Simulation summary

PBE run on gallium scandium oxide GaSc3O6 in R-3, No. 148, pressurized to 3 GPa finished: unit-cell edge length a = 5.281 angstrom, lattice parameter c = 14.62 angstrom, mass density = 4.240 g/cm³, mean nearest-neighbour distance = 2.038 angstrom, minimum distance from Ga to its nearest neighbors = 2.026 angstrom, longest Ga bond length in the first coordination shell = 2.026 angstrom
PBEsol run on rock salt NaBr in Fm-3m, No. 225 finished: unit-cell edge length a = 5.934 angstrom, mass density = 3.271 g/cm³, mean nearest-neighbour distance = 2.967 angstrom [measured: a = 5.96 Å (rock-salt (B1), 298 K), density = 3.21 g/cm³ (NaCl type)]
LDA run on titanium tungsten oxide TiWO5 in Amm2, No. 38, -1.5% biaxial strain parallel to (010) finished: unit-cell edge length a = 3.686 angstrom, lattice parameter c = 12.36 angstrom
PBEsol run on Mn-Pt-Ni compound Mn2PtNi5 in Cmmm, No. 65, -1% [100] uniaxial strain finished: unit-cell edge length a = 7.092 angstrom, lattice parameter b = 7.218 angstrom, lattice parameter c = 3.573 angstrom, mass density = 10.87 g/cm³, mean nearest-neighbour distance = 2.481 angstrom, minimum distance from Ni to its nearest neighbors = 2.453 angstrom
PBE run on low quartz (SiO2), -2% biaxial strain parallel to (0001) finished: unit-cell edge length a = 4.929 angstrom, lattice parameter c = 5.539 angstrom, mass density = 2.568 g/cm³, mean nearest-neighbour distance = 1.624 angstrom, minimum distance from Si to its nearest neighbors = 1.624 angstrom, longest Si bond length in the first coordination shell = 1.629 angstrom [measured: unstrained SiO2 (quartz, P3121): a = 4.903, c = 5.393 Å; unstrained SiO2 (β-quartz (low-temperature form, trigonal), P3121): density = 2.65 g/cm³ (293 K)]
PBEsol run on iron selenide Fe3Se4 in C2/m, No. 12, -0.8% biaxial strain parallel to (010) finished: unit-cell edge length a = 11.79 angstrom, lattice parameter b = 3.446 angstrom, lattice parameter c = 5.895 angstrom, mass density = 7.506 g/cm³, mean nearest-neighbour distance = 2.349 angstrom, minimum distance from Se to its nearest neighbors = 2.323 angstrom [measured: Fe3Se4 (C2/m): b = 3.53 Å (diffraction, on the paper's own axes); unstrained Fe3Se4 (monoclinic, pseudo NiAs type, C2/m): density = 6.52 g/cm³ (powder, 293 K, X-ray density from cell, neutron diffraction)]
PBEsol run on MgCdSeTe in P3m1, No. 156 finished: unit-cell edge length a = 4.423 angstrom, lattice parameter c = 7.204 angstrom, mass density = 4.670 g/cm³, mean nearest-neighbour distance = 2.641 angstrom
PBE run on SiC in P3m1, No. 156 finished: unit-cell edge length a = 3.094 angstrom, lattice parameter c = 12.66 angstrom, mass density = 3.171 g/cm³, mean nearest-neighbour distance = 1.895 angstrom, minimum distance from Si to its nearest neighbors = 1.894 angstrom, longest Si bond length in the first coordination shell = 1.903 angstrom [measured: SiC (2H wurtzite, P63mc): density = 3.2 g/cm³ (single crystal, X-ray density, X-ray diffraction)]
r2SCAN+D3(BJ) run on SnSSe in Cm, No. 8 finished: unit-cell edge length a = 13.79 angstrom, lattice parameter b = 3.745 angstrom, lattice parameter c = 8.953 angstrom, mass density = 5.142 g/cm³, mean nearest-neighbour distance = 2.613 angstrom, lattice parameter β (conventional cell) = 105.7 degrees
PBE run on Ba2BiTaO6 in R-3 finished: unit-cell edge length a = 6.154 angstrom, lattice parameter c = 14.87 angstrom, mass density = 7.771 g/cm³, mean nearest-neighbour distance = 2.198 angstrom, minimum distance from Bi to any other atom = 2.367 angstrom
PBE+D3(BJ) run on ScVAs3I3 in Pm, +1.2% biaxial strain in the (001) plane finished: unit-cell edge length a = 5.674 angstrom, lattice parameter b = 3.776 angstrom, lattice parameter c = 10.83 angstrom, mass density = 5.185 g/cm³, mean nearest-neighbour distance = 2.633 angstrom, minimum distance from V to its nearest neighbors = 2.592 angstrom
PBEsol run on Sn2GePb5 in Pmm2, No. 25 finished: unit-cell edge length a = 4.650 angstrom, lattice parameter b = 9.413 angstrom, lattice parameter c = 6.710 angstrom, mass density = 7.611 g/cm³, mean nearest-neighbour distance = 2.819 angstrom, minimum distance from Sn to its nearest neighbors = 2.726 angstrom
PBEsol run on HfSeS, ultrathin sheet finished: unit-cell edge length a = 3.649 angstrom, mean nearest-neighbour distance = 2.568 angstrom, thickness excluding van der Waals radii = 3.009 angstrom
r²SCAN run on lanthanum tantalum selenide LaTaSe4 in Cmc21, No. 36, pressurized to 0.5 GPa finished: unit-cell edge length a = 5.034 angstrom, lattice parameter b = 17.69 angstrom, lattice parameter c = 7.108 angstrom, mass density = 6.672 g/cm³, mean nearest-neighbour distance = 2.588 angstrom, minimum distance from Ta to its nearest neighbors = 2.401 angstrom
PBE run on MoPt2 in Immm, +2.4% biaxial strain in the (001) plane finished: unit-cell edge length a = 2.846 angstrom, lattice parameter b = 4.068 angstrom, lattice parameter c = 8.236 angstrom, mass density = 16.93 g/cm³, mean nearest-neighbour distance = 2.727 angstrom, minimum distance from Pt to its nearest neighbors = 2.708 angstrom [measured: MoPt2 (Immm): a = 2.765, b = 3.938, c = 8.296 Å (diffraction, on the paper's own axes)]
PBEsol run on BaCd2S3 in Cmmm, at 2 GPa finished: unit-cell edge length a = 5.144 angstrom, lattice parameter b = 15.01 angstrom, lattice parameter c = 3.982 angstrom, mass density = 4.949 g/cm³, mean nearest-neighbour distance = 2.608 angstrom